DFT results

PBE predicts that Li3Bi (trilithium bismuthide) [P6_3/mmc] has an atomic volume of 21.1 Å^3/atom. PET-MAD-S 1.6 (machine-learned potential) predicts that Hf2S [P63/mmc] has an atomic volume of 19.4 Å^3/atom. PBE+D3(BJ) gives ordered Cd0.5Hg0.5S [R3m] an atomic volume of 25.6 Å^3/atom. MACE-MPA-0 (machine-learned potential) gives Al2GaBN4 [P3m1] (12 GPa) an atomic volume of 9.2 Å^3/atom. Stillinger-Weber (force field) predicts that Zn3SeTe2 [Cmc21] (+4.5% biaxial strain in the (001) plane) has an atomic volume of 27.8 Å^3/atom. PBEsol predicts that the W-Ru-Fe compound W2RuFe3 [Ama2] (ε_biax = -1% in the (010) plane) has an atomic volume of 12.3 Å^3/atom. PBE gives ordered Si0.5Ge0.5 [Ama2] an atomic volume of 22.1 Å^3/atom. PET-MAD-S 1.6 (machine-learned potential) predicts that B2 NiAl [Pm-3m] (ε_biax = +4.5% in the (111) plane) has an atomic volume of 12.7 Å^3/atom. Experimentally, unstrained NiAl (Pm-3m) has a volume of 11.96 Å³/atom (diffraction). PBEsol gives strontium titanium tin oxide (Sr2TiSnO6) [Fm-3m] (ε_biax = -2% in the (001) plane) an atomic volume of 12.2 Å^3/atom. PET-OMat-S (machine-learned potential) predicts that ordered Cd2Sb3I0.5Cl0.5 [C2] has an atomic volume of 34.6 Å^3/atom. MACE-MPA-0 (machine-learned potential) gives Cu2AsCl [P3m1] an atomic volume of 17.7 Å^3/atom. r2SCAN gives sodium silicide (Na9Si4) [Cmcm] an atomic volume of 23.5 Å^3/atom. PET-OMat-S (machine-learned potential) gives the Co-Ni-Cu compound CoNi2Cu2 [R-3m] (ε_biax = -0.5% in the (10-10) plane) an atomic volume of 11.1 Å^3/atom. PBEsol predicts that gamma-Nb4N3 [I4/mmm] has an atomic volume of 11.6 Å^3/atom. LDA gives hexagonal GST147 an atomic volume of 30.4 Å^3/atom. SevenNet-0 (machine-learned potential) gives cubic SrRuO3 [Pm-3m] (remark: not the ground state) an atomic volume of 12.6 Å^3/atom. Experimentally, SrRuO3 (Pnma) has a volume of 12.08 Å³/atom (diffraction). GFN1-xTB (tight binding) gives ordered WS1.5Se0.5 [P3m1] (ε_biax = -0.5% in the (0001) plane) an atomic volume of 17.3 Å^3/atom. r2SCAN predicts that tin lead silicide (SnPbSi6) [P-42m] has an atomic volume of 23.8 Å^3/atom. PET-OMat-S (machine-learned potential) predicts that Mn2BiSbO6 [R3] (ε_biax = +1.5% in the (0001) plane) has an atomic volume of 13.4 Å^3/atom. PET-OMat-S (machine-learned potential) gives SnGeSi [Imma] an atomic volume of 26.5 Å^3/atom. BLYP predicts that Pb3Ti2SnO9 [Cm] (-2% uniaxial strain along [001]) has an atomic volume of 15.4 Å^3/atom. rev-vdW-DF2 predicts that tin molybdenum selenide (SnMoSe4) [P3m1] has an atomic volume of 23.4 Å^3/atom. MACE-MPA-0 (machine-learned potential) gives MoTi2CN2 [P-3m1] (+1.6% strain applied along the [1-100] axis) an atomic volume of 10.1 Å^3/atom. LAK predicts that ruthenium cobalt silicide (RuCoSi4) [R-3m] (16 GPa) has an atomic volume of 12.9 Å^3/atom.